According to HSE06 hybrid DFT, orthorhombic AgHfS4Sc [Imma, orthorhombic] (ε_[010] = -1%, uniaxial) has a computed E_g of 1.62 eV.
According to r2SCAN meta-GGA, SiSn [P3m1] (-1.5% biaxial strain in the (0001) plane) has a computed E_g of 0.60 eV.
According to HSE06 hybrid DFT, La3RuSi [Pm-3m] has a computed E_g of 0.00 eV.
At the r2SCAN meta-GGA level, rhombohedral AuPt2Sn4 [R-3m, rhombohedral] shows a computed E_g of 0.00 eV.
According to HSE06 hybrid DFT, V7Sn [I4/mmm] has a computed E_g of 0.00 eV.
According to B1WC, rhombohedral ordered Ba0.8Sr0.2Te [R-3m, rhombohedral] has a computed E_g of 2.40 eV.
At the HSE06 hybrid DFT level, tetragonal As2La2O2TiZn [P-4m2, tetragonal] (ε_[100] = +0.75%, uniaxial) shows a computed E_g of 0.00 eV.
According to r2SCAN meta-GGA, alpha-titanium(III) oxide (ε_[1-100] = +1.5%, uniaxial) has a computed E_g of 0.00 eV. In experiments on unstrained Ti2O3 (corundum, R-3c), the band gap is 0.1 eV (approximate, low-temperature insulating phase).
At the DFT (PBEsol) level, monoclinic Bi2F8Fe [C2/m, monoclinic] (ε_biax = +1.5% in the (001) plane, all other strains zero) (remark: doubtful: the gap is so narrow that the bands may be crossed or inverted) shows a computed E_g of 0.10 eV.
According to HSE06 hybrid DFT, CoNi4Cu3 [P2/m] (+2% biaxial strain in the (001) plane, other dimensions held) has a computed E_g of 0.00 eV.
According to r2SCAN meta-GGA, Nb6C5N [P-31m] (-1.5% biaxial strain in the (0001) plane) has a computed E_g of 0.00 eV.
At the r2SCAN+rVV10 level, Ta2NbWSe8 [Pmm2] (+4.5% biaxial strain in the (010) plane) shows a computed E_g of 0.00 eV.
According to HSE06@PBE, trigonal CdPbS2 [P3m1, trigonal] has a computed E_g of 1.83 eV.
At the GW (G0W0@PBE) level, a sheet of InSbSnTe4 shows a computed E_g of 0.64 eV.
At the CAM-B3LYP level, trigonal HgPb5Se3Te3 [P3m1, trigonal] shows a computed E_g of 2.86 eV.
At the r2SCAN meta-GGA level, tetragonal Al2NiPt2Ru3 [P4/mmm, tetragonal] shows a computed E_g of 0.00 eV.
According to HSE06 hybrid DFT, a sheet of americium oxybromide (remark: doubtful) has a computed E_g of 2.19 eV.
At the vdW-DF-cx level, tetragonal MgPt6Ti [P4/mmm, tetragonal] shows a computed E_g of 0.00 eV.
According to AM05, tetragonal Au4MnTe4 [I-42m, tetragonal] has a computed E_g of 0.00 eV.
According to r2SCAN meta-GGA, orthorhombic Co3Y4Zn [Pmm2, orthorhombic] (biaxial ε_∥ = -1%, (010) plane) (remark: doubtful: it relaxed to a cell whose proportions differ from the given one's by over 8%) has a computed E_g of 0.00 eV.
According to HSE06 hybrid DFT, tetragonal CuDy2Ga [P4/mmm, tetragonal] (uniaxial ε_[001] = -2.25%, ε_⊥ = 0) (remark: not the ground state) has a computed E_g of 0.00 eV.
At the HSE06 hybrid DFT level, tetragonal indium monoselenide [I4/mmm, tetragonal] (biaxial ε_∥ = -3%, (110) plane) (remark: doubtful) shows a computed E_g of 0.28 eV. As measured, unstrained InSe (R3m) has a band gap of 1.35 eV (at an unstated temperature, from exciton peaks in transmission).
At the MS-B86bl level, tetragonal ordered Cs0.5Rb0.5F2 [I41/amd, tetragonal] shows a computed E_g of 0.55 eV.
At the HSE06 hybrid DFT level, monoclinic Ga9Mn3Y [C2/m, monoclinic] (uniaxial ε_[001] = +3%, ε_⊥ = 0) shows a computed E_g of 0.00 eV.
At the PBEsol+SOC level, rutile vanadium dioxide (parallel spin alignment) shows a computed E_g of 0.00 eV. In the lab, VO2 (monoclinic M) shows a band gap of 0.7 eV (approximate, insulating low-temperature phase).
According to AM05, tetragonal Ag2InSb [P4/mmm, tetragonal] has a computed E_g of 0.00 eV.
According to HSE06+D3, orthorhombic carbon ditelluride [Pbcn, orthorhombic] has a computed E_g of 1.59 eV.
At the PBEsol+DMFT level, Sr3Sc2Cr2As2O5 [I4/mmm] shows a computed E_g of 0.00 eV.
According to r2SCAN-L, orthorhombic Se5V [Cmcm, orthorhombic] (spin-restricted) has a computed E_g of 0.00 eV.
According to HSE06 hybrid DFT, hexagonal CaINSr [P-6m2, hexagonal] has a computed E_g of 3.07 eV.
According to MS1, tetragonal ordered Si0.5Ge0.5S2 [I-4, tetragonal] (biaxial ε_∥ = -2%, (100) plane) has a computed E_g of 3.04 eV.
According to HSE06 hybrid DFT, monoclinic barium bismuthate [C2/m, monoclinic] (at 6 GPa) has a computed E_g of 0.97 eV.